Calculated properties

[vdW-DF3-opt2] VFe4AlSi2 (R-3m, rhombohedral), (10-10)-plane biaxial strain: -2.25%: energy relative to the unstrained cell = 17.87 meV/atom, mean in-plane stress, positive in tension = -12.35 GPa
[rVV10] Ge2Bi2Te5 (R3m): lowest optical phonon at the zone centre (negative if imaginary) = 22.76 cm⁻¹
[HSE06] PdAl2 (Fm-3m, cubic), (001)-plane biaxial strain: +1.2%: lowest optical phonon at the zone centre (negative if imaginary) = 230.7 cm⁻¹
[PBEsol] Zr4NiCu (Cmmm, orthorhombic): volume = 18.3 Å³/atom
[HLE16] aluminum selenide (Al2Se3) (Cc, monoclinic), (001)-plane biaxial strain: -1%: mean electronic relative permittivity = 4.793, long-wavelength refractive index (mean over directions) = 2.189
[DD-r²SCANH+SOC] strontium hexafluorogermanate (SrGeF6) (Fm-3m, cubic), +2.4% (111) biaxial strain, out-of-plane dimension fixed: calculated smallest direct gap = 13.29 eV
[PET-MAD-S 1.6 (machine-learned potential)] Pb2Ge2SeSTe2 (Pm, monoclinic): shear modulus (Hill average) = 12.42 GPa, Young's modulus (Hill average) = 30.74 GPa, Poisson's ratio (Hill average) = 0.237, longitudinal speed of sound in a polycrystal = 2.349 km/s, transverse speed of sound in a polycrystal = 1.378 km/s, elastic Debye temperature = 147.4 K
[r2SCAN] Ti2Cu3Ga (R-3m, rhombohedral), keeping the Sc2Cu3Ga lattice: net magnetic moment = 0.52 μB/atom
[LDA] Y2AgCu (P4/mmm, tetragonal): formation energy = -0.27 eV/atom
[r²SCAN0] antiperovskite Sr3PbO (Pm-3m, cubic) (remark: doubtful: the cell isn't fully relaxed): volume = 27.4 Å³/atom; vs measured: volume 27.32 Å³/atom (diffraction)
[HSE06] magnesium metastannate (MgSnO3) (P21/m, monoclinic), uniaxially strained by -2.4% along [010], zero transverse strain: mean distance to the nearest neighbour = 1.986 Å, shortest distance from Sn to its first shell of neighbours = 1.997 Å, longest distance from Sn to its first shell of neighbours = 2.148 Å
[vdW-DF-cx] Na2Li2CaP2 (R-3m, rhombohedral): mean electron effective mass = 0.45 m_e
[r2SCAN] BaHAt (P4/nmm, tetragonal): mean electronic relative permittivity = 4.586, long-wavelength refractive index (mean over directions) = 2.142, birefringence (extraordinary less ordinary index) = 0.006
[PET-OMAD-S (machine-learned potential)] CaLaAuCu (F-43m, cubic) (remark: without LO-TO splitting): highest zone-center phonon frequency = 170 cm-1
[HISS] NiCuTe (P4/nmm, tetragonal) (remark: without LO-TO splitting): highest zone-center phonon frequency = 214 cm-1
[OFR2] NaIn2GaI4 (P2/m, monoclinic): formation energy = -0.77 eV/atom
[r2SCAN] HfZr3C2As2 (P3m1): density of states within about 0.2 eV of the Fermi level = 0.466 states/eV per atom
[HSE06] Sc2Rh6B (Fm-3m, cubic): volume = 13.9 Å³/atom
[r2SCAN] Sr2CaSnTe2Se2 (P2/m, monoclinic): mean electronic relative permittivity = 6.882, long-wavelength refractive index (mean over directions) = 2.623
[PET-OMat-S (machine-learned potential)] Pb7Sn3 (C2/m, monoclinic): formation energy = 0.01 eV/atom
[vdW-DF2] SnBi4S7 (P-3m1, trigonal): volume = 28.9 Å³/atom
[HSE06] Sn2Sb2Te5 (Cm, monoclinic): volume = 33.8 Å³/atom
[r2SCAN] La3As2O (Immm, orthorhombic): lowest optical phonon at the zone centre (negative if imaginary) = -99.58 cm⁻¹
[PBEsol] LuAgF4 (P4/mmm, tetragonal): mean electron effective mass = 0.51 m_e